First-principles data

Compound; Symmetry; Case; Functional; Remark; Result; expt.
monoclinic MgZn₂Cd₂HgTe₆; Cm; -; r2SCAN; -; electron effective mass m* 0.10 m0; -
cubic Cs₂AgIrCl₆; Fm3̄m; neutral cesium vacancy defect (Vac_Cs), 30-atom cell; r2SCAN; -; "theoretical width of the largest electronic gap close to E_F 0.919 eV; theoretical energy separation between the highest filled and lowest empty states 0.000 eV"; -
Sc3ZnN; Cmcm; -; PBEsol; -; softest optical mode frequency at q = 0 (negative if unstable) 98.07 cm-1; -
(010) orthorhombic CoNiB surface; Fdd2; 9.2 Å film; r2SCAN; -; theoretical band gap 0.00 eV; -
YScGa; -; (100)-oriented film, about 8 Å thick (on the ordered crystal's own axes), with Al for the outermost Ga; r2SCAN; -; workfunction 4.15 eV; -
monoclinic MgGeNb₂O₈; Cm; neutral native magnesium interstitial (Mgᵢ), 36-atom cell, from the pure elements; r2SCAN; -; formation enthalpy -0.24 eV; -
Ba5Ta4O15; P-3m1; -; r2SCAN+rVV10; -; "theoretical width of the largest electronic gap close to E_F 3.621 eV; theoretical energy separation between the highest filled and lowest empty states 3.621 eV"; band gap = 3.98 eV (powder, UV-vis diffuse reflectance)
(112̄0) trigonal Mg₂CdHgTe₄ surface; P3m1; 9.2 Å film; PBEsol; -; ionization potential (IP) 5.48 eV; -
(110) orthorhombic Ga₂NP surface; Pmc2₁; 12.1 Å film; PBEsol; -; ionization potential (IP) 5.32 eV; -
orthorhombic Zn₈SeTe₇; Pmm2; -; HSE06; -; 50th-percentile optical transition energy 5.435 eV; -
rhombohedral Ca₂SnBiO₆; R3; neutral calcium vacancy defect (Vac_Ca) (site 1 of 2), 30-atom cell, from the pure elements; LDA; doubtful: it includes the strain energy of another functional's geometry; formation enthalpy 8.06 eV; -
orthorhombic Ba₃PtAs₄; Immm; neutral barium vacancy defect (Vac_Ba) (8-fold site), 40-atom cell, from the pure elements; r2SCAN; doubtful; formation enthalpy 3.53 eV; -
cubic Ta₃NbNi₁₆Al₄; P4̄3m; -; HSE06; -; density of states within about 0.4 eV of the Fermi energy 0.567 states/eV per atom; -
(112̄0) rhombohedral LiAuH₂ surface; R3̄m; 7.8 Å film; rev-vdW-DF2; -; ionization potential (IP) 5.08 eV; -
rhombohedral Cu₄GaTe₅; R3m; -; HSE06; -; theoretical band gap 0.00 eV; -
D024 TiPd3; P63/mmc; Sb substituting for Pd (site 2 of 2), 1 in 36; PBEsol; -; substitutional energy 1.32 eV; -
Y2BiPS2; P-4m2; -; SG4; doubtful; "density of states within about 0.4 eV of the Fermi energy 0.081 states/eV per atom; energy relative to the composition-weighted average of YBiS and YPS in their P4/nmm forms -33.05 meV per atom"; -
AlTiTaO6; P42nm; (100) surface, 4.6 Å film; HSE06; -; ionization potential (IP) 9.13 eV; -
rhombohedral HfZr₃WC₅; R3m; niobium replacing hafnium (Nb_Hf), 1 in 4; HSE06; doubtful: it includes the strain energy of another functional's geometry; substitutional energy 0.55 eV; -
tetragonal Mg₃RhAg₂; P4/mmm; -; MS1; -; density of states within about 0.2 eV of the Fermi energy 0.280 states/eV per atom; -
Ni2AuCuSn4; P-3m1; (10-10) surface, 7.0 Å film; r2SCAN; -; surface energy σ 1.01 J/m^2; -
monoclinic Ti₃NiGe₂Si₂; Pm; silver replacing nickel (Ag_Ni), 1 in 4; LDA; -; density of states within about 0.4 eV of the Fermi energy 0.582 states/eV per atom; -
tetragonal KMnF₃; I4/mcm; chromium replacing manganese (Cr_Mn), 1 in 8; PBEsol; -; "theoretical width of the largest electronic gap close to E_F 1.003 eV; theoretical energy separation between the highest filled and lowest empty states 0.412 eV"; -
(101̄1) trigonal Li₂CeN₂ surface; P3̄m1; 10.7 Å film; PBEsol; -; surface energy σ 0.77 J/m^2; -